DFT results

* Magnéli phase V5O9 (space group P-1): SCAN magnetization M 0.50 Bohr magnetons per atom
* beta-Bi2Mo2O9: B3LYP calculated direct gap E_g^dir 4.53 eV; vs experiment: optical gap = 2.7 eV (direct transition assumed, diffuse reflectance Tauc plot)
* Ba3Bi2O9Te (space group P-3c1, #165): DFT (LDA) volume 15.8 Å³/atom; vs experiment: volume = 16.41 Å³/atom (diffraction)
* potassium cadmium cyanide (K2Cd(CN)4) (space group Fd-3m, #227): hybrid DFT (HSE06) elastic stiffness coefficient c33 21.4 GPa, elastic stiffness coefficient c44 3.2 GPa, elastic stiffness coefficient c66 3.2 GPa
* Mg3N4SiSr (space group I41/a, #88): DFT-PBE heat of formation -0.97 eV atom⁻¹
* RTA (RTA): B3LYP unit cell dimension a 13.423 Å, b-axis lattice constant 6.756 Å, unit cell dimension c 10.876 Å; vs experiment: a = 13.218, b = 6.65, c = 10.761 Å (10 K, diffraction, on the paper's own axes)
* 1T-zirconium(IV) selenide: optB86b-vdW unit cell dimension a 3.762 Å, unit cell dimension c 6.156 Å; vs experiment: a = 3.77, c = 6.138 Å (octahedral, metal-rich sample)
* copper (Cu) (space group Fm-3m, #225): optB88-vdW longitudinal sound speed c_l 4.79 km s⁻¹, transverse sound velocity v_t 2.32 km s⁻¹, θ_Debye 334 K; vs experiment: longitudinal speed of sound = 4759 m/s, or 4.759 km/s (annealed), transverse speed of sound = 2.26 km/s (293 K, isotropic solid), Debye temperature = 343 K (calorimetric, low temperature)
* stibnite-type bismuth sulphide: r²SCAN+D4 unit cell dimension a 11.425 Å, b-axis lattice constant 3.989 Å, unit cell dimension c 11.100 Å; vs experiment: a = 11.316, b = 3.971, c = 11.178 Å (diffraction, on the paper's own axes)
* perovskite KCuF3 (space group I4/mcm): r²SCAN+U calculated direct gap E_g^dir 2.78 eV
* CsTbCdSe3 (space group Cmcm): B3LYP (remark: 4f levels left out) calculated direct gap E_g^dir 3.26 eV; vs experiment: band gap = 2.6 eV (single crystal, (001) face)
* w-aluminium nitride: DFT (LDA) isotropic shear modulus 124 GPa, E_iso 312 GPa, ν_iso 0.254, elastic stiffness coefficient c11 397 GPa, elastic stiffness coefficient c12 144 GPa, elastic stiffness coefficient c13 112 GPa; vs experiment: shear modulus = 131 GPa (ceramic, average over several tests, plate impact tests), Young's modulus = 350 GPa (hexagonal, ceramic), Poisson's ratio = 0.24 (ceramic, substrate material), C11 = 410 GPa (wurtzite, 300 K), C12 = 148.4 GPa (wurtzite), C13 = 98.9 GPa (single crystal, ultrasonic pulse-echo)
* rhombohedral Bi (space group R-3m): r²SCAN+D3, Reuss's bound, as under hydrostatic pressure bulk modulus 30 GPa; vs experiment: bulk modulus = 31.5 GPa (298 K, isothermal)
* wolframite indium orthoniobate: AM05 elastic stiffness coefficient c33 275 GPa, elastic stiffness coefficient c44 66.6 GPa, elastic stiffness coefficient c66 53.1 GPa
* 3R-ZrCl2 (space group R3m): r²SCAN+D3 unit cell dimension a 3.389 Å, unit cell dimension c 19.378 Å; vs experiment: a = 3.382, c = 19.378 Å (3-layer polytype, single crystal, single-crystal X-ray diffraction)
* stephanite (Ag5S4Sb): hybrid DFT (HSE06) heat of formation -0.17 eV atom⁻¹